Simulation summary

Ni2SiO4 spinel, external pressure of 20 GPa | MACE-MPA-0 (machine-learned potential) | volume 9.1 Å³ per atom [experimental value: Ni2SiO4 (Fd-3m) at ambient pressure: volume 9.30 Å³/atom (293 K, diffraction)]
NbW3S2Se6 [P-6m2] | HSE06+D3(BJ) (remark: doubtful: it includes the strain energy of another functional's geometry) | enthalpy of formation -0.75 eV/atom
hexagonal U3O8 | SevenNet-0 (machine-learned potential) | enthalpy of formation -3.26 eV/atom [experimental value: U3O8 (orthorhombic, Amm2): formation enthalpy -3574.8 kJ/mol, or -3.3682 eV/atom (298 K)]
Mg2Ni3Si Laves phase | PET-MAD-S 1.6 (machine-learned potential) | volume 12.9 Å³ per atom
RuRhFe2P4 [Pm] | TM | magnetic moment 0.06 μ_B/atom
Al2BAs3 [Imm2], strained +2.25% in shear between [001] and [100] | DFT-LDA | total energy per atom referenced to zero strain 2.029 meV/atom | τ 1.514 GPa
MoIr [Pnma], -3% uniaxial strain parallel to [001] | WC | density of states within about 0.4 eV of the Fermi energy 0.771 states/eV per atom
FePd8 [I4/mmm], no spin | DFT (PBEsol) | density of states within about 0.4 eV of the Fermi energy 1.905 states/eV per atom | ΔE relative to the FM-initialized calculation 1505 meV per Fe atom
Nb8Co4SnSb3 [Cm] | HSE06 hybrid DFT (remark: doubtful: it includes the strain energy of another functional's geometry) | enthalpy of formation 0.00 eV/atom
SnMoSe4 [Cm] | r2SCAN+rVV10 | enthalpy of formation -0.30 eV/atom
MoTa2Nb4 [C2/m] | r2SCAN meta-GGA | volume 17.6 Å³ per atom
MgY2GaO [P4/mmm] | r2SCAN meta-GGA | volumetric mass density 5.028 g/cm3 | average nearest-neighbour interatomic distance 2.426 Å | lattice parameter a 4.759 Å | lattice parameter c 4.197 Å | ⟨dNN⟩ (Mg site, 2-fold coordination) 2.098 Å
MgAg2SiS2TeSe [Cc] | HSE06 hybrid DFT | onset energy of strong light absorption (abs. coeff. 10/μm) 2.082 eV | reflectance (589 nm) 23.61 % | refractive index at a wavelength of 589 nm 2.795 | extinction coefficient k at 589 nm 0.483 | refractive index at a wavelength of 193 nm 2.220 | extinction coefficient k at 193 nm 1.412
PdZn [Pmmn] | PBEsol+SOC | density of states within about 0.2 eV of the Fermi energy 0.326 states/eV per atom
ordered Ga0.5Al0.5Te [P-6m2] | SCAN+rVV10 | effective mass of electrons 0.40 m_e
Mg6SnSiNF [F-43m], -2.4% strain along the [111] axis, no transverse cell relaxation | DFT (PBEsol) | total energy per atom referenced to zero strain 4.030 meV/atom | uniaxial tensile stress (negative in compression) -3.292 GPa